Computed values

According to r2SCAN, BaPd2Ge2 (I4/mmm, no. 139) has an average volume per atom of 22.3 Å³/atom. According to r²SCAN+rVV10, MgGa2I4 (C2/m, no. 12) has a lowest Γ-point optical vibrational wavenumber of 45 cm^-1, a wavenumber of the highest vibrational mode at the Brillouin zone center with TO–LO splitting of 246 cm^-1 and a minimum eigenvalue of the static dielectric tensor of 9.49. According to r2SCAN, ZrNbSi (I4/mmm) has a formation energy with respect to competing phases of 8 meV/atom and a density of states at the Fermi energy of 0.45 per eV per atom. According to r²SCAN, of the electrons alone, at long wavelengths, Ba3La9AsSe15 (R3, no. 146) has a birefringence of 0.006 and a RI of 2.841. According to r²SCAN+rVV10, K3Au3P2 (R-3m, no. 166) has an average volume per atom of 25.9 Å³/atom. At the r2SCAN level, white tin (elemental tin) shows a ΔE_f of 0.13 eV atom⁻¹. In experiments on Sn (grey, Fd-3m), the formation enthalpy is -2.1 kJ/mol (relative to white Sn). According to r²SCAN+rVV10, SnOF2 (C2/c, no. 15) has a density of 5.46 g cm⁻³, a formation energy with respect to competing phases of 53 meV/atom and an E_coh of 4.37 eV atom⁻¹. Measurements on SnOF2 (cubic) find a density of 4.77 g/cm³. At the r²SCAN+rVV10 level, TlYSnCl6 (P3, no. 143) shows a calculated E_g (direct) of 3.02 eV. At the r2SCAN level, Ca4Al8TeSe15 (P2, no. 3) shows a formation energy with respect to competing phases of 11 meV/atom. At the r2SCAN level, ThOBr2 (P63/mmc, no. 194) (remark: without LO-TO splitting) shows a highest phonon wavenumber at q = 0 (without LO–TO splitting) of 372 cm^-1. At the r²SCAN+rVV10 level, NaSbF6 (sodium antimony hexafluoride) (R-3, no. 148) shows a ΔE_f of -2.76 eV atom⁻¹. In experiments on NaSbF6 (Fm-3m), the formation enthalpy is -2060 kJ/mol (298 K). According to HSE06, Ge2TeSe (P21/m, no. 11) has a calculated band gap of 1.00 eV. At the PBEsol level, CaPd2Ga (Fm-3m, no. 225) shows a magnetic moment of 0.00 μB/atom. At the r²SCAN+rVV10 level, CuScS2 (P3m1) shows an average volume per atom of 17.9 Å³/atom. As measured, it has a volume of 18.40 Å³/atom (diffraction). According to PBEsol, Hf3AsSe3 (P63/m) has a density of 8.37 g cm⁻³ and a density of states at the Fermi energy of 0.55 per eV per atom. At the r2SCAN level, MgPt2Al4 (R-3m, no. 166) shows a density of 7.76 g cm⁻³, a formation energy with respect to competing phases of 13 meV/atom, an E_coh of 4.76 eV atom⁻¹ and a density of states at the Fermi energy of 0.25 per eV per atom. At the rev-vdW-DF2 level, GeOF2 (C2/c, no. 15) shows a calculated E_g (direct) of 2.35 eV. At the r²SCAN+rVV10 level, CsHS (cesium bisulfide) (P4/nmm, no. 129) shows a density of 3.58 g cm⁻³, a formation energy with respect to competing phases of 20 meV/atom and an E_coh of 3.02 eV atom⁻¹. At the HSE06 level, InSiTe3 (R-3) shows a calculated band gap of 1.33 eV. At the r2SCAN level, Th2WTeO10 (P-1, no. 2) shows a magnetic moment of 0.00 μB/atom. According to r²SCAN+rVV10, Si9Sb (I-4m2, no. 119) has a flat-surface absorptance averaged over the solar spectrum of 62 %, a −ε_1/ε_2 at 633 nm of 0.00 and a reflectance at 633 nm of 29 %. At the rev-vdW-DF2 level, LiZnN (P63mc) shows an average volume per atom of 9.8 Å³/atom. Experiment gives LiZnN (F-43m) a volume of 9.67 Å³/atom (diffraction). At the LDA level, Na3YF6 (R3) shows a ΔE_f of -3.46 eV atom⁻¹. At the r2SCAN level, CsRhS2 (R-3m) shows a magnetic moment of 0.00 μB/atom.